Computed values

compound  space group  system  theory  remark  K0 [GPa]  measured
zincblende zinc sulfide  F-43m  -  revPBE+D3(BJ)  -  79  bulk modulus = 76.6 GPa (β)
Cd1 Se1 Te3 Zn3  Pmm2  -  PBEsol  -  51  -
GaSe  P-6m2  -  PBE+D3(BJ)  -  31  bulk modulus = 28.6 GPa (the Reuss average, which is a lower bound, from measured elastic constants)
TiAlO3 (titanium aluminum oxide)  R3c  -  MACE-MPA-0 (machine-learned potential)  -  197  -
rhombohedral GeSe  R3m  -  PBEsol  -  50  GeSe (Pnma): bulk modulus = 37.9 GPa
Re1 S3 Te1 W1  P21/m  -  rVV10  -  47  -
SnGe  F-43m  -  GFN1-xTB (tight binding)  -  65  -
Mg3Zn2Se5 (magnesium zinc selenide)  C2/m  -  MACE-MPA-0 (machine-learned potential)  -  65  -
Cd2 Mg1 S2 Se1  P3m1  -  PET-OMAD-S (machine-learned potential)  -  55  -
YPb3  Pm-3m  -  PBEsol  -  57  -
CsCl-type AuCd  -  -  PET-OMat-S (machine-learned potential)  -  87  -
YGa2N3  P-3m1  -  PET-MAD-S 1.6 (machine-learned potential)  -  210  -
B3 In1 P4  P-43m  -  LDA  -  129  -
intermetallic SnBi  Fm-3m  -  PBEsol  -  54  -
As  Pm-3m  -  PBE+D4  -  87  As (R-3m): bulk modulus = 41.2 GPa (single crystal, single-crystal X-ray diffraction in helium at room temperature)
B2 WMo  -  -  PET-OMat-S (machine-learned potential)  -  273  -
SnGe2SiO8  Pm  -  MACE-MPA-0 (machine-learned potential)  -  212  -
molybdenum trioxide  Pm-3m  lattice fixed to that of ReO3  PBEsol  doubtful: two programs disagree under PBEsol  243  -
F2 S1 Sn1  P4/mmm  -  PBEsol  -  60  -
Ag1 As2 Cu1 S2  Pmc21  -  PET-OMAD-S (machine-learned potential)  -  64  -
BaSr2Nb3O9  P-3m1  -  AM05  -  187  -
PbSi2C3  P63mc  -  r2SCAN  -  169  -
SnHfO4  Cmmm  -  PBEsol  -  207  -
ScYN2 (scandium yttrium nitride)  P4/mmm  lattice fixed to that of ScInN2  PBEsol  -  251  -
Cl1 Cs1 I2 Sn1  Pmmm  -  PBE+D3(BJ)  -  20  -
wurtzite zinc oxide  -  -  CHGNet 0.3.0 (machine-learned potential)  -  122  bulk modulus = 139.4 GPa (wurtzite)
neodymium monoselenide  Fm-3m  lattice fixed to that of NdTe  PBE  -  29  -
intermetallic VRhCd2  Fm-3m  -  MACE-MPA-0 (machine-learned potential)  -  99  -
TaVMoC3  P3m1  -  MACE-MPA-0 (machine-learned potential)  -  337  -
AlB2-type tantalum diboride  -  -  r2SCAN  -  316  bulk modulus = 336.3 GPa (AlB2-type hexagonal, powder, equation of state from high-pressure X-ray diffraction)
intermetallic Li2AgTl  Fm-3m  -  PBE  -  34  -
In3GaN4 (indium gallium nitride)  Pm-3m  -  PET-OMAD-S (machine-learned potential)  -  179  -